{"formula": "MoNi3", "sg": "P63/mmc", "xc": "hybrid DFT (HSE06)", "D(E) averaged from about 0.4 eV below to about 0.4 eV above EF [states/eV per atom]": 0.701}
{"formula": "FeB-type HfSi", "sg": "Pnma", "case": "neutral interstitial Si (Si_i), 32 atoms/cell", "xc": "DFT (r2SCAN)", "D(E) averaged from about 0.4 eV below to about 0.4 eV above EF [states/eV per atom]": 0.314}
{"formula": "Ta2CrFe3", "sg": "R-3m", "case": "neutral Fe antisite on the Cr site (Fe_Cr), 24 atoms/cell", "xc": "hybrid DFT (HSE06)", "D(E) averaged from about 0.4 eV below to about 0.4 eV above EF [states/eV per atom]": 0.439, "spin polarization ratio near the Fermi energy [%]": 43.02, "total magnetization of the cell [μB]": 34.1, "largest local spin magnetic moment μ_spin [μB]": 2.923}
{"formula": "Ag2In5", "sg": "I4/mmm", "xc": "MS-B86bl", "D(E) averaged from about 0.4 eV below to about 0.4 eV above EF [states/eV per atom]": 0.390}
{"formula": "Heusler Co2FeSi", "expt.": "ordered moment = 2.6 μB (L2_1 full Heusler, for Fe, 300 K, XMCD at L2)", "xc": "optB88-vdW", "D(E) averaged from about 0.4 eV below to about 0.4 eV above EF [states/eV per atom]": 1.191, "spin polarization ratio near the Fermi energy [%]": -68.01, "largest local spin magnetic moment μ_spin [μB]": 2.800}
{"formula": "Sc6CuTe2", "sg": "P-62m", "case": "substitutional S impurity at the Te site (S_Te), on 1 of 6 sublattice sites", "xc": "DFT (PBEsol)", "D(E) averaged from about 0.4 eV below to about 0.4 eV above EF [states/eV per atom]": 1.118}
{"formula": "ZrTi4Mn", "sg": "C2/m", "case": "substitutional Ta impurity at the Zr site (Ta_Zr), dopant: Ta, 16.7%", "xc": "DFT (PBEsol)", "D(E) averaged from about 0.4 eV below to about 0.4 eV above EF [states/eV per atom]": 1.040}
{"formula": "Cu5AlP", "sg": "P4/mmm", "case": "neutral Cu vacancy (V_Cu) (12-fold site), 28 atoms/cell", "xc": "DFT (r2SCAN)", "D(E) averaged from about 0.4 eV below to about 0.4 eV above EF [states/eV per atom]": 0.321}
{"formula": "Ti2SbTe2", "sg": "R-3m", "case": "neutral Te vacancy (V_Te), 35 atoms/cell", "xc": "r2SCAN+D3(BJ)", "D(E) averaged from about 0.4 eV below to about 0.4 eV above EF [states/eV per atom]": 0.807}
{"formula": "ZrTiN2", "sg": "P4mm", "case": "Mo substituting for Zr (site 4 of 4), 25% Mo", "xc": "hybrid DFT (HSE06)", "D(E) averaged from about 0.4 eV below to about 0.4 eV above EF [states/eV per atom]": 0.335}
{"formula": "Sc3Pd2In4", "sg": "P3", "xc": "HSE12s", "D(E) averaged from about 0.4 eV below to about 0.4 eV above EF [states/eV per atom]": 0.310}
{"formula": "CsTcF6", "sg": "R-3m", "xc": "DFT (r2SCAN)", "remark": "doubtful: the average over energy may be far from the value at the Fermi level itself, and can even change the other way", "D(E) averaged from about 0.4 eV below to about 0.4 eV above EF [states/eV per atom]": 1.044}
{"formula": "Ni5Ga6", "sg": "C2/m", "xc": "DFT (PBEsol)", "remark": "doubtful: it relaxed to a cell whose proportions differ from the given one's by over 8%", "D(E) averaged from about 0.4 eV below to about 0.4 eV above EF [states/eV per atom]": 0.419}
{"formula": "Al5Se8", "sg": "F-43m", "xc": "PBEsol+D3", "D(E) averaged from about 0.4 eV below to about 0.4 eV above EF [states/eV per atom]": 0.443}
{"formula": "MnNi4Si2Ge4", "sg": "I-42m", "xc": "DFT (PBEsol)", "D(E) averaged from about 0.4 eV below to about 0.4 eV above EF [states/eV per atom]": 0.440, "spin polarization ratio near the Fermi energy [%]": -16.19, "largest local spin magnetic moment μ_spin [μB]": 3.751, "MnNi4Ge6–MnNi4Si6 mixing energy (I-42m endmembers as reference) [meV per atom]": 0.587}
{"formula": "Zr5Ir3", "sg": "P63/mcm", "xc": "DFT (PBEsol)", "D(E) averaged from about 0.4 eV below to about 0.4 eV above EF [states/eV per atom]": 0.841}